{"compound": "TaYMgBaO6", "space_group": "F-43m", "method": "DFT (PBEsol)", "volume [Å³/atom]": 13}
{"compound": "Cs2UO2Cl4", "space_group": "C2/m", "system": "+0.75% biaxial strain in the (001) plane", "method": "DFT (r2SCAN)", "volume [Å³/atom]": 30, "experimental value": "unstrained Cs2UO2Cl4 (C2/m): volume 28.39 Å³/atom (20 K, diffraction)"}
{"compound": "SnIn2PbO6", "space_group": "R-3", "system": "external pressure of 3 GPa", "method": "hybrid DFT (HSE06)", "lattice constant a [Å]": 5.518, "lattice constant c [Å]": 17.44, "density [g/cm³]": 7.056, "mean distance to the nearest neighbour [Å]": 2.132, "shortest distance from Pb to its first shell of neighbours [Å]": 2.544, "longest distance from Pb to its first shell of neighbours [Å]": 2.544}
{"compound": "Mo3NbS3Se5", "space_group": "P3m1", "system": "external pressure of 1 GPa", "method": "GFN1-xTB (tight binding)", "remark": "doubtful: it relaxed to a cell whose proportions differ from the given one's by over 8%", "density of states within about 0.4 eV of the Fermi level [states/eV per atom]": 0.319}
{"compound": "Cr3V5", "space_group": "P4/mmm", "system": "+2% axial strain in the [110] direction", "method": "DFT (PBEsol)", "density of states within about 0.2 eV of the Fermi level [states/eV per atom]": 1.094, "energy relative to the unstrained cell [meV/atom]": 1.013, "uniaxial stress, positive in tension [GPa]": 1.365}
{"compound": "MnCrGe", "space_group": "P63/mmc", "method": "DFT (LDA)", "remark": "doubtful", "magnetocrystalline anisotropy (positive for an easy axis) [meV/atom]": 0.000, "magnetocrystalline anisotropy per volume (positive for an easy axis) [MJ/m³]": 0.004, "orbital moment of the most magnetic element [μB]": 0.014}
{"compound": "LiBi2NbO6", "space_group": "R3", "system": "R3 order with 50% unlike pairs", "method": "HSE12s", "remark": "doubtful: it includes the strain energy of another functional's geometry", "energy relative to the R3 order with 71% unlike pairs [meV/atom]": 24.45}
{"compound": "GaZnAsS", "space_group": "R3m", "system": "(0001) plane strained biaxially by -1.6%", "method": "hybrid DFT (HSE06)", "strain normal to the (0001) plane [%]": 0.816}
{"compound": "Ti5TeS3", "space_group": "Cm", "system": "with the lattice vectors of Zr5TeS3", "method": "DFT (r2SCAN)", "remark": "doubtful: a control may not isolate what it is meant to, or may not be quite as described", "density of states within about 0.2 eV of the Fermi level [states/eV per atom]": 0.691}
{"compound": "PdGaBr6", "space_group": "P-1", "method": "PET-MAD-S 1.6 (machine-learned potential)", "remark": "doubtful", "volume [Å³/atom]": 26}
{"compound": "Nb3ZrN4", "space_group": "Pm-3m", "method": "DFT (r2SCAN)", "volume [Å³/atom]": 11}
{"compound": "TiAgF6", "space_group": "P-1", "method": "DFT (r2SCAN)", "hole mass (harmonic mean over directions) [m_e]": 2.168, "largest spin moment on one atom [μB]": 0.652}
{"compound": "Ni3Co5Ir2", "space_group": "P3m1", "method": "PET-OMat-S (machine-learned potential)", "remark": "without LO-TO splitting", "top optical phonon [cm-1]": 285}
{"compound": "Ti2AsPSe8", "space_group": "C2/m", "method": "r2SCAN+D3(BJ)", "shortest distance from Se to its first shell of neighbours [Å]": 2.483, "longest distance from Se to its first shell of neighbours [Å]": 2.609}
{"compound": "SrLi2GeS3Se", "space_group": "Cm", "system": "with the lattice vectors of Li2BaGeS3Se", "method": "DFT (r2SCAN)", "hole mass (harmonic mean over directions) [m_e]": 0.915}
{"compound": "RuO2", "space_group": "P42/mnm", "system": "ε_biax = -3% in the (001) plane, all other strains zero", "method": "MACE-MPA-0 (machine-learned potential)", "energy relative to the unstrained cell [meV/atom]": 29.06, "mean in-plane stress, positive in tension [GPa]": -15.25}
{"compound": "Cu2CoSnS4", "space_group": "Fmm2", "system": "-3% uniaxial strain along [010], other dimensions held", "method": "DFT (PBEsol)", "calculated band gap [eV]": 0.0}
{"compound": "Al3Ru2", "space_group": "I4/mmm", "system": "(001) plane strained biaxially by -1.5%", "method": "PET-OMAD-S (machine-learned potential)", "energy relative to the unstrained cell [meV/atom]": 5.969, "mean in-plane stress, positive in tension [GPa]": -4.795}
{"compound": "LaLuAl2O6", "space_group": "P-3m1", "system": "at 5 GPa", "method": "DFT (PBEsol)", "volume [Å³/atom]": 12}
{"compound": "Y4Sb3Bi", "space_group": "P2/c", "method": "DFT (r2SCAN)", "energy of formation [eV/atom]": -1.3}
{"compound": "NiN4H6O4", "space_group": "C2/m", "system": "external pressure of 4 GPa", "method": "GAM", "median energy of the optical transitions [eV]": 4.996}
{"compound": "PtLi3NaO4", "space_group": "P1", "method": "WC", "calculated band gap [eV]": 0.0}
{"compound": "CoTi2", "space_group": "I4/mmm", "system": "-1.2% axial strain in the [110] direction", "method": "hybrid DFT (HSE06)", "net moment [μB/atom]": 0.2}
{"compound": "Cd5SSe3Te", "space_group": "R3m", "method": "PET-OMat-S (machine-learned potential)", "lowest optical phonon at the zone centre (negative if imaginary) [cm⁻¹]": -29.73}